DFT (PBEsol) run on NiPt (#187), +3.6% uniaxial strain along [0001] finished: electronic density of states near the Fermi level (within about 0.2 eV) = 1.789 states/eV per atom, average vF = 2.530 10⁵ m/s, electron spin polarization in an energy window around EF = -77.16 %, maximum local spin moment = 0.852 Bohr magnetons, stress along the uniaxial loading direction (positive for tension) = 9.253 GPa; vs expt.: unstrained Ni0.5Pt0.5 (alloy, Fm-3m): ordered moment 0.28 μB (for Ni, magnetic diffuse neutron scattering)
LAK run on RuCoAl (#107) finished: electronic density of states near the Fermi level (within about 0.2 eV) = 0.602 states/eV per atom, average vF = 3.658 10⁵ m/s, electron spin polarization in an energy window around EF = -46.22 %, maximum local spin moment = 1.878 Bohr magnetons
r2SCAN meta-GGA run on Ga2B3N4As (#160), -1.2% biaxial strain in the (0001) plane finished: electronic density of states near the Fermi level (within about 0.2 eV) = 0.128 states/eV per atom
TPSS run on Ru5Ir (P-6m2) finished: electronic density of states near the Fermi level (within about 0.2 eV) = 0.812 states/eV per atom
LAK run on Zn3As2 (#224), at 6 GPa (remark: doubtful) finished: electronic density of states near the Fermi level (within about 0.2 eV) = 0.097 states/eV per atom
RPBE run on ordered W0.5Mo0.5 (#65), -3.6% biaxial strain in the (001) plane finished: electronic density of states near the Fermi level (within about 0.2 eV) = 0.568 states/eV per atom, strain energy per atom = 67.70 meV atom⁻¹, average in-plane stress (σxx + σyy)/2 (tensile > 0) = -19.79 GPa
DFT-LDA run on TiNb3Al2C2 (#156), +2.4% biaxial strain in the (0001) plane, other dimensions held finished: electronic density of states near the Fermi level (within about 0.2 eV) = 0.427 states/eV per atom
DFT (PBEsol) run on AgCu (#123), -1.5% uniaxial strain along [001] finished: electronic density of states near the Fermi level (within about 0.2 eV) = 0.292 states/eV per atom, average vF = 9.991 10⁵ m/s